| crystal | space group | system | theory | remark | result | experimental value |
|---|---|---|---|---|---|---|
| RaNiC2 | P4122 | - | r²SCAN+rVV10 | - | volume 22.6 Å³ per atom | - |
| tetragonal Al2SnS4 | P4/n, tetragonal | - | r²SCAN+rVV10 | - | volume 22.7 Å³ per atom | - |
| NiO(OH)2 | P212121 | - | a learned potential, on slabs that it relaxed and DFT didn't | - | mean surface energy of the equilibrium shape, from slabs that a learned potential relaxed and DFT didn't 0.52 J/m²; share of the equilibrium shape on its main form of face, from slabs that a learned potential relaxed and DFT didn't 66 %; flatness of the equilibrium shape, from slabs that a learned potential relaxed and DFT didn't 1.08; elongation of the equilibrium shape, from slabs that a learned potential relaxed and DFT didn't 3.35; sphericity of the equilibrium shape, from slabs that a learned potential relaxed and DFT didn't 0.77 | - |
| OsPTe | P21/c | - | r2SCAN meta-GGA | - | density 10.26 g/cm³; energy above competing phases -53 meV/atom; cohesive energy 5.00 eV/atom | - |
| Zr2TiTe2 | I4/mmm | (001) surface | r²SCAN+rVV10 | - | work function 4.06 eV | - |
| rhombohedral Ba4CuZn3Si19(01-12) surface | R3c, rhombohedral | - | r2SCAN meta-GGA | - | surface energy 0.90 J/m² | - |
| cubic K3AsO3 | P213, cubic | - | r²SCAN+rVV10 | - | density 3.03 g/cm³; energy above competing phases -47 meV/atom; cohesive energy 3.82 eV/atom | - |
| cubic Mg3WO6 | Ia-3, cubic | - | r2SCAN meta-GGA | - | volume 10.8 Å³ per atom | - |
| Bi3SbSe6 | Pmc21 | - | r²SCAN+rVV10 | - | magnetic moment 0.00 μB per atom | - |
| ilmenite-type MgGeO3 | R-3, rhombohedral | - | HSE06 hybrid DFT | - | formation energy -2.20 eV per atom | MgGeO3 (phase not stated): formation enthalpy = -1208.3 kJ/mol (298 K) |
| tetragonal Co15Ni2Sn | P4/mmm, tetragonal | - | r2SCAN meta-GGA | - | formation energy 0.01 eV per atom | - |
| tetragonal Mg2AlGe2P5 | I-4, tetragonal | - | r2SCAN meta-GGA | - | volume 21.7 Å³ per atom | - |
| tetragonal BaO2 | - | - | r2SCAN meta-GGA | - | density-of-states mass of the electrons 0.66 mₑ; density-of-states mass of the holes 6.21 mₑ; electrons' least distance to the next band, among the states near their edge 1.69 eV; electron mass in the lightest direction 0.44 mₑ; electron mass in the heaviest direction 1.56 mₑ; distance from the electrons' edge to the other spin's 0.00 eV | - |
| CsRb2Ag3Sb2 | R-3m | - | r²SCAN+rVV10 | - | magnetic moment 0.00 μB per atom | - |
| IrGa | P213 | (110) surface | r2SCAN meta-GGA | - | surface energy 1.86 J/m² | - |
| NaSrPaZrO6 | Pc | - | r2SCAN meta-GGA | - | bulk modulus 122 GPa | - |
| monoclinic YNb3O9 | P21/m, monoclinic | - | a learned potential, on a structure that the potential relaxed and DFT didn't | - | volume by a learned potential, on a structure that it relaxed and DFT didn't 11.49 Å³ per atom; formation energy by a learned potential, on a structure that it relaxed and DFT didn't -3.134 eV per atom; energy above rivals by a learned potential, on a structure that it relaxed and DFT didn't 16 meV per atom | - |
| Li2Mo2O7 | P-1 | - | r²SCAN+rVV10 | - | density 3.80 g/cm³; energy above competing phases 31 meV/atom; cohesive energy 5.42 eV/atom | - |
| VW4Ge2Si | I4/mcm | (411) surface | r2SCAN meta-GGA | - | surface energy 2.32 J/m² | - |
| tetragonal Cd3SiO5(001) surface | P4/nmm, tetragonal | - | r2SCAN meta-GGA | - | surface energy 1.18 J/m² | - |
| cubic Mg9PtAu6 | Pm-3m, cubic | - | r2SCAN meta-GGA | - | magnetic moment 0.00 μB per atom | - |
| tetragonal Ag2MgSiTe4 | I-4, tetragonal | - | r²SCAN+rVV10 | - | magnetic moment 0.00 μB per atom | - |
| orthorhombic Mg3Se2S | Immm, orthorhombic | neutral magnesium vacancy defect (Vac_Mg), magnesium-rich environment | r²SCAN+rVV10 | - | formation energy 5.02 eV | - |
| tetragonal Fe5Ga2Al | I4/mmm, tetragonal | - | r2SCAN meta-GGA | - | magnetic moment 1.52 μB per atom | - |
| CaBe2As2 | P-3m1 | - | r²SCAN+rVV10 | - | volume 17.5 Å³ per atom | - |
| trigonal KZr3O2N2 | P-3m1, trigonal | - | a learned potential, on a structure that the potential relaxed and DFT didn't | - | volume by a learned potential, on a structure that it relaxed and DFT didn't 12.84 Å³ per atom; formation energy by a learned potential, on a structure that it relaxed and DFT didn't -2.297 eV per atom; energy above rivals by a learned potential, on a structure that it relaxed and DFT didn't 86 meV per atom | - |
| tetragonal In4Ga5P9 | I-4m2, tetragonal | - | r2SCAN meta-GGA | - | binding energy of a hydrogen-like donor 11.3 meV; orbital radius of a hydrogen-like donor 52.4 Å; static permittivity that screens a point charge 12.2 | - |
| tetragonal Zn3Sn3As2P4 | I-42d, tetragonal | - | r²SCAN+rVV10 | - | volume 23.2 Å³ per atom | - |
| FeNi2 | Pmma | - | r2SCAN meta-GGA | - | volume 11.0 Å³ per atom | - |
| rhombohedral PtTe | R-3m, rhombohedral | - | rev-vdW-DF2 | - | volume 23.1 Å³ per atom | volume = 22.65 Å³/atom (diffraction) |
| tetragonal SrCaY2Co2Ru2Si4 | P4mm, tetragonal | - | r2SCAN meta-GGA | - | elongation of the equilibrium shape 1; share of the equilibrium shape on its main form of face 65 %; mean surface energy of the equilibrium shape 0.80 J/m² | - |
| orthorhombic ThCo5P3H | Cmcm, orthorhombic | elements: metals | r2SCAN meta-GGA | another defect is cheaper | energy of the cheapest swap of two unlike atoms 4.39 eV | - |